DFT (PBEsol) run on barium digermanide (BaGe2) in P6/mmm, No. 191 finished: elastic constant C33 = 69.49 GPa, elastic constant C44 = 34.36 GPa, Poisson's ratio (Hill average) = 0.348
hybrid DFT (HSE06) run on CZSiS (Cu2ZnSiS4) in Pc, No. 7, (001) in-plane biaxial strain of -1.5% finished: calculated band gap = 3.18 eV [experiment: unstrained Cu2ZnSiS4 (orthorhombic, wurtzite-derived, Pmn21): band gap = 3.04 eV]
HSE06+D3 run on C8H4P2 in P21/c, No. 14 finished: calculated band gap = 2.76 eV
hybrid DFT (HSE06) run on Pb4Pd4La3 in Immm, No. 71 finished: density of states within about 0.4 eV of the Fermi level = 0.472 states/eV per atom
hybrid DFT (HSE06) run on HgTe in P3221, -1.2% uniaxial strain along [0001] finished: lattice constant a = 4.744 Å, lattice constant c = 10.22 Å, density = 8.208 g/cm³, mean distance to the nearest neighbour = 2.699 Å, shortest distance from Hg to its first shell of neighbours = 2.699 Å, longest distance from Hg to its first shell of neighbours = 2.699 Å [experiment: unstrained HgTe (F-43m): density = 8.079 g/cm³ (single crystal, 290 K)]
DFT (PBEsol) run on Ag2Ca in P6/mmm, No. 191 finished: formation energy = -0.24 eV/atom [experiment: Ag2Ca (Imma): formation enthalpy = -72 kJ/mol, or -0.25 eV per atom (by solution calorimetry)]
BEEF-vdW run on CdAu2GeSe4 in Amm2, No. 38 finished: volume = 28.2 Å³/atom
hybrid DFT (HSE06) run on TiCrMo2N4 in P-3m1, No. 164 finished: formation energy = -0.60 eV/atom
hybrid DFT (HSE06) run on TiHf2SiC4 in P3m1, No. 156, P3m1 ordering, 30% unlike pairs finished: calculated band gap = 1.24 eV
r2SCAN+D3(BJ) run on C4H5N3O5 in P-1, -2.4% biaxial strain in the (001) plane (remark: doubtful) finished: electron effective mass = 4.67 m_e
DFT (LDA) run on Ag8TaZr in Cmmm, No. 65 finished: volume = 16.5 Å³/atom
r2SCAN-L run on TiZnBi in I4/mmm finished: volume = 20.7 Å³/atom
DFT (PBEsol) run on CoVSi in Pnma, No. 62 finished: volume = 11.7 Å³/atom [experiment: volume = 12.23 Å³/atom (293 K, diffraction)]
vdW-DF3-opt1 run on dilithium disulfide (LiS) in P63/mmc, No. 194, (0001) in-plane biaxial strain of +4.5%, no out-of-plane cell relaxation finished: electron effective mass = 0.61 m_e
DFT (PBEsol) run on CsTlIn2ICl3 in Pm finished: lowest optical phonon at the zone centre (negative if imaginary) = 20.56 cm⁻¹, mean electronic relative permittivity = 4.428, long-wavelength refractive index (mean over directions) = 2.104
MVS run on NiMnGe in P63/mmc, No. 194, ↑↓↑↓ spin order finished: magnetic moment = 0.00 μB/atom
r2SCAN+SOC run on Zr4MgN5 in Immm, No. 71, (001) in-plane biaxial strain of +3% finished: volume = 12.3 Å³/atom
DFT (r2SCAN) run on La3Si2C2 in I4/mmm, No. 139 finished: lowest optical phonon at the zone centre (negative if imaginary) = 23.14 cm⁻¹
DFT (r2SCAN) run on Ni4Fe3Ta2 in C2/m, No. 12, lattice parameters set to V2Fe3Ni4 values finished: calculated band gap = 0.00 eV
vdW-DF-cx run on CoPtV2Si4 in Pm (remark: doubtful: it includes the strain energy of another functional's geometry) finished: formation energy = -0.44 eV/atom
SevenNet-l3i5 (machine-learned potential) run on Ga8Ni3CoSc4 in Cm, No. 8 finished: formation energy = -0.63 eV/atom
PET-MAD-S 1.6 (machine-learned potential) run on Fe2P-type Pd2Ge finished: shear modulus (Hill average) = 35.51 GPa, Young's modulus (Hill average) = 99.00 GPa, elastic constant C11 = 212.6 GPa, elastic constant C12 = 145.1 GPa, elastic constant C13 = 145.4 GPa, elastic constant C33 = 151.2 GPa
DFT (r2SCAN) run on dolomite MgCaC2O6, +0.8% strain applied along the [11-20] axis finished: lattice constant c = 15.89 Å, density = 2.869 g/cm³, mean distance to the nearest neighbour = 1.474 Å, shortest distance from Ca to its first shell of neighbours = 2.382 Å, longest distance from Ca to its first shell of neighbours = 2.384 Å, mean transverse strain = -0.271 % [experiment: unstrained MgCaC2O6 (dolomite, R-3): a = 4.807, c = 16.003 Å (natural crystal, Mg site 1% Ca), density = 2.8 g/cm³ (specific gravity)]
PET-OMat-S (machine-learned potential) run on IrCo in Pm-3m (remark: not the ground state) finished: volume = 12.8 Å³/atom